Computed values

SnPtSe4 [#164] by PBE+D3(BJ) -> a-axis lattice constant 3.812 Å, c-axis length 10.74 Å
TiTaNbC3 [Imm2] by PBE -> a-axis lattice constant 3.137 Å, unit-cell edge length b 4.434 Å, c-axis length 9.407 Å, crystallographic density Dx 9.080 g/cm^3, ⟨dNN⟩ 2.202 Å, smallest interatomic separation 2.195 Å
hcp Cu [P63/mmc] by PBEsol -> a-axis lattice constant 2.525 Å, c-axis length 4.120 Å
cubic SrTiO3, magnesium dopant on a strontium site, site fraction 1/7 by PBEsol -> a-axis lattice constant 3.880 Å, mean dopant–neighbour distance over the 12 closest atoms 2.714 Å, relative change in volume per atom -0.986 %
Ti4Sn4AsSe15 [#156] by PBE+D3(BJ) -> a-axis lattice constant 7.377 Å, c-axis length 11.74 Å
SnSiGe2 [#156] by PBEsol -> a-axis lattice constant 4.107 Å, c-axis length 20.35 Å
Bi2TeSe [#156], sulfur dopant on a tellurium site (site 3 of 3), site fraction 1/9 by PBE+D3(BJ) -> a-axis lattice constant 4.301 Å, c-axis length 22.96 Å, mean dopant–neighbour distance over the 6 closest atoms 3.068 Å, relative change in volume per atom -1.208 %
MgCd2S3 [#186], indium dopant on a cadmium site (site 2 of 2), site fraction 1/12 by r2SCAN -> a-axis lattice constant 4.123 Å, c-axis length 20.17 Å, mean dopant–neighbour distance over the 4 closest atoms 2.634 Å, relative change in volume per atom 1.008 %
eta-AuSn4 [#68] by PBEsol -> a-axis lattice constant 6.488 Å, unit-cell edge length b 11.77 Å, c-axis length 6.520 Å, crystallographic density Dx 8.961 g/cm^3, ⟨dNN⟩ 2.861 Å, smallest interatomic separation 2.861 Å; vs measured: a = 6.516 Å (298 K, Bond X-ray diffractometry, on the paper's own axes); AuSn4 (η, PtSn4 type, Aea2): density = 9.2 g/cm³
Sn3C2Ge [P3m1] by PBEsol -> a-axis lattice constant 3.730 Å, c-axis length 9.718 Å, crystallographic density Dx 6.421 g/cm^3, ⟨dNN⟩ 2.263 Å, smallest interatomic separation 2.189 Å
HfZr3CN3 [#107], oxygen dopant on a nitrogen site (next to 1 Hf and 5 Zr), doped with 8.33% oxygen by PBEsol -> a-axis lattice constant 4.564 Å, c-axis length 9.166 Å, mean dopant–neighbour distance over the 6 closest atoms 2.349 Å, relative change in volume per atom 0.078 %
Au2CuSn3 [#36], arsenic dopant on a tin site (next to 4 Au and 2 Cu), doped with 8.33% arsenic by LDA -> a-axis lattice constant 4.197 Å, unit-cell edge length b 22.06 Å, c-axis length 5.290 Å, mean dopant–neighbour distance over the 6 closest atoms 2.724 Å, relative change in volume per atom -1.016 %
Sr2MgB2O6 [#12] by PBEsol -> a-axis lattice constant 9.013 Å, unit-cell edge length b 5.135 Å, c-axis length 6.072 Å, crystallographic density Dx 4.278 g/cm^3, ⟨dNN⟩ 1.660 Å, conventional unit cell angle β 118.8 degrees; vs measured: a = 9.046, b = 5.158, c = 6.103 Å (single crystal, 113 K, single-crystal X-ray diffraction, on the paper's own axes)
Sn2S3Te [#46] by r2SCAN -> a-axis lattice constant 7.854 Å, unit-cell edge length b 10.65 Å, c-axis length 7.521 Å
rock-salt LaSb [Fm-3m] by r2SCAN -> a-axis lattice constant 6.563 Å; vs measured: a = 6.488 Å (NaCl type)
InGaSb2 [#156], tellurium dopant on an antimony site (next to 3 Ga and 1 In), doped with 25% tellurium by PBEsol -> a-axis lattice constant 4.570 Å, c-axis length 7.183 Å, mean dopant–neighbour distance over the 4 closest atoms 2.762 Å, relative change in volume per atom 2.834 %
TiNI, C substituting for N in a sheet, 1 in 8 by PBEsol -> a-axis lattice constant 3.431 Å, unit-cell edge length b 3.976 Å, height difference Δz between the highest and lowest atoms 5.832 Å, mean dopant–neighbour distance over the 4 closest atoms 2.013 Å, per-atom area change ΔA/A0 -0.743 %
PtCuAl4 [I422], In substituting for Al, 1 in 16 by LDA -> a-axis lattice constant 6.085 Å, c-axis length 4.933 Å, mean dopant–neighbour distance over the 15 closest atoms 3.014 Å, relative change in volume per atom 1.658 %
Al5GaN6 [#157], cadmium dopant on an aluminum site (site 2 of 2), doped with 6.67% cadmium by PBEsol -> a-axis lattice constant 5.443 Å, c-axis length 5.095 Å, mean dopant–neighbour distance over the 4 closest atoms 2.159 Å, relative change in volume per atom 2.510 %
fcc Ni by PBEsol -> a-axis lattice constant 3.461 Å, crystallographic density Dx 9.401 g/cm^3, ⟨dNN⟩ 2.448 Å, smallest interatomic separation 2.448 Å; vs measured: a = 3.52 Å (cubic, 300 K), density = 8906 kg/m³ (293 K)
Mg3Zn5O8 [#38], nickel dopant on a zinc site (site 1 of 3), doped with 10% nickel by LDA -> a-axis lattice constant 3.217 Å, unit-cell edge length b 12.79 Å, c-axis length 8.883 Å, mean dopant–neighbour distance over the 4 closest atoms 1.926 Å, relative change in volume per atom -0.307 %
AuCuSn2 [P3m1] by PBE -> a-axis lattice constant 4.311 Å, c-axis length 16.04 Å
Zn2SSe [R3m], Sb substituting for S, 1 in 7 by PBEsol -> a-axis lattice constant 3.940 Å, c-axis length 19.06 Å, mean dopant–neighbour distance over the 4 closest atoms 2.572 Å, relative change in volume per atom 2.774 %
HfSn2GeO8 [#44], bismuth dopant on a tin site (site 2 of 2), doped with 16.7% bismuth by PBE -> a-axis lattice constant 6.772 Å, unit-cell edge length b 6.760 Å, c-axis length 6.387 Å, mean dopant–neighbour distance over the 6 closest atoms 2.216 Å, relative change in volume per atom 2.053 %
CsOs2O6 [#141], carbon dopant on an oxygen site, site fraction 1/24 by r2SCAN -> a-axis lattice constant 7.192 Å, c-axis length 10.19 Å, mean dopant–neighbour distance over the 2 closest atoms 1.797 Å, relative change in volume per atom 0.818 %
NbTa2O6 [P-3m1] by PBE -> a-axis lattice constant 3.627 Å, c-axis length 8.203 Å, crystallographic density Dx 9.789 g/cm^3, ⟨dNN⟩ 2.101 Å, smallest interatomic separation 2.036 Å
wurtzite ZnS, bromine dopant on a sulfur site, site fraction 1/18 by PBE -> a-axis lattice constant 3.896 Å, c-axis length 6.355 Å, mean dopant–neighbour distance over the 4 closest atoms 2.681 Å, relative change in volume per atom 2.947 %
SiGe [#166], sulfur dopant on a germanium site, site fraction 1/14 by PBEsol -> a-axis lattice constant 3.886 Å, c-axis length 19.50 Å, mean dopant–neighbour distance over the 4 closest atoms 2.470 Å, relative change in volume per atom -0.068 %
NiCu3Al4 [#123], indium dopant on an aluminum site (14-fold site), doped with 12.5% indium by PBEsol -> a-axis lattice constant 2.996 Å, c-axis length 11.61 Å, mean dopant–neighbour distance over the 14 closest atoms 2.797 Å, relative change in volume per atom 3.705 %
Ge2Sb2Te5 [#8] by PBEsol -> a-axis lattice constant 13.35 Å, unit-cell edge length b 6.007 Å, c-axis length 9.428 Å, crystallographic density Dx 6.346 g/cm^3, ⟨dNN⟩ 2.846 Å, conventional unit cell angle β 134.7 degrees; vs measured: Ge2Sb2Te5 (trigonal, P-3m1): density = 6.35 g/cm³ (single crystal, X-ray density)
Hf2TiC3 [P-3m1] by PBEsol -> a-axis lattice constant 3.193 Å, c-axis length 7.788 Å
In2GaAs3 [Cm] by PBEsol -> a-axis lattice constant 7.287 Å, unit-cell edge length b 12.61 Å, c-axis length 4.191 Å, crystallographic density Dx 5.526 g/cm^3, ⟨dNN⟩ 2.515 Å, avg. distance from Ga to its 4 NNs 2.472 Å